Simulation summary

Formula & Space group & System & Functional & Result & observed \\
\hline
Ti$_6$ON$_2$(103) surface & P4$_2$/mnm & - & r2SCAN meta-GGA & E$_{vac}$ − E$_F$ 3.1 eV & - \\
zirconium indium carbide Zr$_4$InC$_2$ & Cmcm & - & r2SCAN meta-GGA & mean atomic volume 17 Å³ per atom & - \\
strontium bismuth oxide SrBi$_2$O$_6$ & P$\bar{3}$1m & - & Boltzmann equation in the hybrid HSE06 & lattice thermal conductivity anisotropy ratio κ$_{max}$/κ$_{min}$ at 300 K (BTE, HSE06) 2.20; smallest principal value of the HSE06 BTE lattice thermal conductivity tensor at 300 K 3.48 W m-1 K-1; mean fractional phonon linewidth ⟨Γ/ω⟩ at T = 300 K from HSE06 1.4 %; direction-averaged lattice thermal conductivity κ$_{lat}$ at 300 K from the HSE06 phonon BTE 6.26 W m-1 K-1 & - \\
calcium copper sulfide CaCu$_2$S$_2$ & P$\bar{3}$m1 & - & an optimally tuned hybrid (PBE-based, with a spin-orbit correction) & theoretical E$_g$,dir − E$_g$,fund (OT hybrid functional) 0.00 eV & - \\
Ag$_2$AsS$_2$(11$\bar{1}$) surface & Pc & - & r2SCAN+rVV10 & surface energy σ 0.5 J m-2 & - \\
NaCaTa2O6 & R32 & - & r2SCAN, from the Fermi surface & mean plasma energy ħω_p 3.78 eV & - \\
Heusler Co2FeGe & Fm-3m & - & revTPSS & heat of formation -0.3 eV/atom & formation enthalpy -46.39 kJ/mol (powder, 298 K, high-temperature direct synthesis calorimetry) \\
rubidium barium chromium oxide Rb$_2$BaCr$_2$O$_8$ & R$\bar{3}$m & - & r2SCAN+U & shear modulus μ 18 GPa; modulus of elasticity 46 GPa & - \\
niobium silicide Nb$_2$Si & I4/mcm & - & r2SCAN meta-GGA & γ$_{min}$ for Γ-point modes with ω > 50 cm⁻¹ 1.10; mode Grüneisen parameter of the highest-frequency zone-center phonon 1.46; dω/dP of the highest-frequency Γ-point mode 3.07 cm⁻¹ per GPa; highest Γ-point phonon frequency without LO–TO splitting 420 cm⁻¹; dω/dP of the highest Raman-active mode 2.81 cm⁻¹ per GPa; bulk modulus K under hydrostatic loading 200 GPa & - \\
Lu$_2$SiO$_5$ & P2$_1$/c & - & Boltzmann equation in r2SCAN & fractional contribution of intermode tunnelling to κ$_{ph}$ at T = 300 K from the phonon Boltzmann equation in r2SCAN 10.42 %; highest-to-lowest directional ratio of lattice thermal conductivity κ$_l$ at 300 K obtained by solving the BTE with r2SCAN force constants 1.73; κ$_{lat}$ along the lowest-conductivity axis (T = 300 K, r²SCAN) 2.72 W m-1 K-1; average phonon linewidth-to-frequency ratio at 300 K from the Boltzmann transport equation with r2SCAN 1.97 %; κ$_l$,avg (300 K, phonon BTE, r2SCAN) 3.78 W m-1 K-1 & Lu2SiO5 (monoclinic C, C2/c): thermal conductivity 5.3 W/(m K) (single crystal) \\
magnesium cadmium zinc sulfide Mg$_2$CdZn$_2$S$_5$ & I$\bar{4}$m2 & temperature: 300, mass of: Cd, mass: 200.6 & Boltzmann equation in r2SCAN, with Cd's mass set to 200.6 & wave-like tunneling fraction of the lattice thermal conductivity at 300 K from the Boltzmann transport equation in r2SCAN with the mass of one element altered 2.00 %; four-phonon scattering fraction for heat-carrying modes at 300 K from the Boltzmann transport equation with r2SCAN and an altered atomic mass for one element 13.0 %; mean free path above which phonons carry half of the heat at 300 K (Boltzmann transport equation, r²SCAN, altered mass for one element) 55.9 nm; κ$_L$ along a at 300 K (BTE, r2SCAN, one element's mass modified) 9.42 W m-1 K-1; b-direction κ$_{ph}$ at 300 K from the Peierls–Boltzmann equation at the r²SCAN level, with one element assigned a different atomic mass 9.42 W m-1 K-1; c-axis lattice thermal conductivity at 300 K from the Boltzmann transport equation in r2SCAN with the atomic mass of one element altered 4.93 W m-1 K-1 & - \\
magnesium mercury selenide MgHg$_2$Se$_3$ & Imm2 & (100) surface & r2SCAN meta-GGA & surface energy σ 0.3 J m-2 & - \\
O'3-NiNaO$_2$ & - & - & r2SCAN+U & magnetic moment 0.0 μ_B/atom & - \\
La-Ga-Al compound LaGa$_2$Al$_2$ & I4/mmm & - & r2SCAN meta-GGA & bulk elastic modulus 78 GPa & - \\
niobium telluride NbTe$_3$ & Cmcm & - & the Boltzmann equation for a metal (on r2SCAN's electron-phonon coupling, with PBEsol's spin-orbit correction) & electronic mean free path ℓ at T = 300 K from r²SCAN, with any spin–orbit coupling correction included 4.4 nm; ρ$_{ph}$(300 K) from r2SCAN with any SOC correction 67.05 micro-ohm cm; ρ(300 K) for 8 nm × 8 nm wire (r2SCAN, SOC-corrected where applicable) 38.3 micro-ohm cm; τ$_{Drude}$ (300 K, r2SCAN, SOC-corrected where applicable) 9.1 fs; maximum-to-minimum directional resistivity ratio 13.74; electron-phonon resistivity at 300 K along the direction of highest conductivity 31.13 micro-ohm cm & - \\
rubidium manganese oxide Rb$_3$MnO$_3$ & P2$_1$/c & - & r2SCAN meta-GGA & magnetic moment 0.0 μ_B/atom & - \\